Computed values

| compound | symmetry | case | functional | remark | result | expt. |
|---|---|---|---|---|---|---|
| Ir2CoNiSi4 | Pm | - | MACE-MPA-0 (machine-learned potential) | - | VRH shear modulus G 88.01 GPa; Hill Young's modulus EH 228.7 GPa | - |
| AlN₇Sc₆ | #71 | - | DFT (PBE) | - | mean atomic volume 11.1 Å^3/atom | - |
| Al₂CoRu | #123 | shear strain of +2.25% between the [110] and [001] directions | DFT (r2SCAN) | - | calculated E_gap 0.00 eV | - |
| AlAs₅GaIn₃ | #160 | - | PBE0 | - | calculated Eg^dir 1.220 eV | - |
| ordered Hf₀.₂₅Zr₀.₇₅O₂ | #121 | (110) biaxial strain, ε∥ = +1.5%, ε⊥ = 0 | DFT (PBEsol) | - | electron effective mass 0.81 m_0 | - |
| Al₄As₂NP | #111 | - | GFN1-xTB (tight binding) | - | C44 32.22 GPa | - |
| B₄MoTh | #65 | - | DFT (PBEsol) | - | mean atomic volume 11.1 Å^3/atom | volume 11.35 Å³/atom (diffraction) |
| MoO₆TaV₂ | #146 | -1% uniaxial deformation along [0001] | CHGNet 0.3.0 (machine-learned potential) | doubtful: it relaxed to a cell whose proportions differ from the given one's by over 8% | mean atomic volume 12.0 Å^3/atom | - |
| Cd₂Mg₂S₃Se | #65 | -2% isotropic strain within the (010) plane | DFT (PBE) | - | lowest zone-centre optic mode frequency (negative when imaginary) 59.92 cm^-1 | - |
| Cu₂O | #224 | +3% uniaxial deformation along [110] | MACE-MPA-0 (machine-learned potential) | - | lowest zone-centre optic mode frequency (negative when imaginary) 52.05 cm^-1 | - |
| ordered Ta₀.₇₅Nb₀.₂₅C | #47 | - | DFT (PBEsol) | - | mean atomic volume 11.0 Å^3/atom | - |
| MnNiO₆Ti₂ | #146 | shear strain of +2.25% between the [112̄0] and [0001] directions | DFT (PBE) | - | magnetic moment 0.30 μ_B/atom | - |
| LaZn₅ | #191 | (0001) biaxial strain, ε∥ = -2.4%, ε⊥ = 0 | DFT (PBEsol) | doubtful | energy difference ΔE with respect to the unstrained lattice 14.34 meV per atom | - |
| PtSe₂Te₂W | #156 | - | DFT (r2SCAN) | doubtful: it includes the strain energy of another functional's geometry | formation enthalpy -0.19 eV/atom | - |
| AlO₄Ta | #36 | +1.5% isotropic strain within the (001) plane | DFT (PBEsol) | - | mean atomic volume 12.0 Å^3/atom | unstrained AlO4Ta (C2/m): volume 11.73 Å³/atom (diffraction) |
| CoLu₂Sn₄ | #63 | - | DFT (PBE) | - | mean atomic volume 23.0 Å^3/atom | - |
| ordered In₀.₅Ga₀.₅S | - | freestanding sheet, +3% equibiaxial in-plane strain | HSE06@PBE | - | calculated Eg^dir 2.424 eV | - |
| ordered Si₀.₅Sn₀.₅ | #164 | - | PW91 | doubtful | Fermi velocity averaged over the Fermi surface 4.157 10⁵ m/s | - |
| alpha-GaHO₂ | - | +0.75% uniaxial deformation along [010] | DFT (PBEsol) | - | electron effective mass 0.29 m_0 | - |
| spinel LiO₄Ti₂ | - | -0.75% isotropic strain within the (001) plane | RPBE | - | calculated E_gap 0.00 eV | - |
| CdMnTe2 | Cm | +1.5% uniaxial strain along [100] | DFT (PBEsol) | - | mean atomic volume 31.6 Å^3/atom | - |
| IMgN₃Zr₂ | #123 | - | DFT (r2SCAN) | - | mean atomic volume 15.5 Å^3/atom | - |
| N₆Nb₄TaZr | #12 | under 2.5 GPa pressure | DFT (PBEsol) | - | calculated E_gap 0.00 eV | - |
| Mn₂O₁₅Sr₃Ti₄ | #12 | - | PBE+U | - | formation enthalpy -3.08 eV/atom | - |
| CO₄Si | #4 | - | DFT (PBE) | - | directional harmonic mean hole mass ⟨1/mh*⟩⁻¹ 2.671 m_0 | - |
| AgInSe2 | R-3m | - | DFT (r2SCAN) | - | density of electronic states g(E) within roughly 0.2 eV on either side of the Fermi level 0.215 states/eV per atom; Fermi velocity averaged over the Fermi surface 3.658 10⁵ m/s; relative energy vs. the I4̄2d polymorph 68.41 meV per atom | - |
| Ga₂In₂SeTe₃ | #42 | - | DFT (PBEsol) | - | formation enthalpy -0.31 eV/atom | - |
| BiSSbTe₂ | #8 | - | PET-OMAD-S (machine-learned potential) | without LO-TO splitting | highest optical phonon frequency at Γ 217 cm^-1 | - |
| BeBrCl | #46 | +2% uniaxial deformation along [001] | r²SCAN+D3(BJ) | - | d_max from Cl to its first coordination shell 2.025 Å; mean strain normal to the load axis -0.538 % | - |
| AuBa₂Cl₈In | #99 | under 1 GPa pressure | PBE+D3(BJ) | - | ΔV/V -4.770 % | - |
| ordered Sr₀.₅Ca₀.₅O | #166 | +1.2% uniaxial deformation along [0001] | DFT (PBEsol) | - | electron effective mass 0.54 m_0 | - |
| vacancy-ordered double perovskite Cl₆Rb₂Sn | - | uniaxially strained by +3% along [110], zero transverse strain | DFT (PBEsol) | - | εs 9.0 | - |